Simulation summary

* SrCoCuGe2 (I-4m2): PBEsol volume 17.6 Å³/atom
* ordered MoS0.5Se1.25Te0.25 (P3m1): r2SCAN+rVV10 volume 20.6 Å³/atom
* HfCo4Al5 (P4/mmm): PBEsol volume 12.6 Å³/atom
* Fe3GaIn2 (P4/mmm): PBEsol volume 14.4 Å³/atom
* Na2TaVS4 (P-6): PBEsol volume 16.7 Å³/atom
* Cs2KYBr6 (Fm-3m), +3.6% biaxial strain in the (001) plane: PBEsol volume 42.0 Å³/atom
* Sr2AuZn (P21/m), +1.5% biaxial strain in the (001) plane: PBEsol volume 29.5 Å³/atom
* zinc telluride (P6422), at 4 GPa: HSE06 volume 24.4 Å³/atom [lab value: ZnTe (F-43m) at ambient pressure: volume = 28.22 Å³/atom (diffraction)]
* YNiAl3 (Pnma): PET-OMAD-S (machine-learned potential) volume 17.1 Å³/atom
* Ba4Ta2O9 (P63/m), +2.4% uniaxial strain along [1-100]: PET-MAD-S 1.6 (machine-learned potential) volume 17.8 Å³/atom [lab value: unstrained Ba4Ta2O9 (P63/m): volume = 17.83 Å³/atom (diffraction)]
* TlSe-type In0.5Ga0.5Se, +0.8% uniaxial strain along [110]: r2SCAN volume 26.2 Å³/atom
* WTi5Al2 (P-4m2): PBEsol volume 15.9 Å³/atom
* silver indium telluride (Pmc21): SevenNet-l3i5 (machine-learned potential) volume 35.1 Å³/atom [lab value: AgInTe2 (I-42d): volume = 33.02 Å³/atom (diffraction)]
* Ca3Mg2Cu2P4 (P-3m1): LDA volume 18.7 Å³/atom
* Ti5Co6Cu (Immm), +3% uniaxial strain along [001]: MACE-MPA-0 (machine-learned potential) volume 12.9 Å³/atom
* In3TiSn2O6 (C2/m), C2/m order with 67% unlike pairs: PBEsol volume 15.1 Å³/atom
* TiCu5 (F-43m), +1.5% uniaxial strain along [110]: EAM (force field) volume 13.2 Å³/atom
* LaLuAl2O6 (P-3m1), at 15 GPa: HSE06 volume 11.5 Å³/atom
* Cs2HAuCl6 (I4/mmm): PET-OMat-S (machine-learned potential) volume 31.4 Å³/atom
* AgAl2S3I (Cm): PET-OMat-S (machine-learned potential) volume 25.1 Å³/atom
* Y2Pt3PdSn2 (P3m1): PET-OMAD-S (machine-learned potential) volume 19.7 Å³/atom
* CS14 (R-3m), at 1.5 GPa: LDA volume 20.2 Å³/atom [lab value: CS14 (R-3m) at ambient pressure: volume = 25.30 Å³/atom (diffraction)]
* Fe3Ni5 (P4/mmm), at 6 GPa: r2SCAN volume 10.7 Å³/atom
* Na2CdBr4 (Cmmm), -1.5% uniaxial strain along [001]: LDA volume 26.7 Å³/atom
* MoPd4Au3 (I4/mmm): r2SCAN volume 15.9 Å³/atom
* Ag2ZrSSe2 (Cmc21): r2SCAN volume 25.5 Å³/atom
* stannite copper cadmium germanium selenide: PBEsol+D3(BJ) volume 22.3 Å³/atom
* PbAu2SiSe4 (I222): HSE06 volume 28.4 Å³/atom
* Rb2Ag2HfTe4 (C2/m), +1% biaxial strain in the (001) plane: r2SCAN volume 32.6 Å³/atom
* ScInSi2O7 (Imma), -2% biaxial strain in the (001) plane: PET-MAD-S 1.6 (machine-learned potential) volume 9.1 Å³/atom
* Ta2W3N5 (Amm2), at 2.5 GPa: PBEsol volume 10.2 Å³/atom
* magnesium sulphide (P63mc): PET-OMat-S (machine-learned potential) volume 23.1 Å³/atom [lab value: MgS (Fm-3m): volume = 17.61 Å³/atom (diffraction)]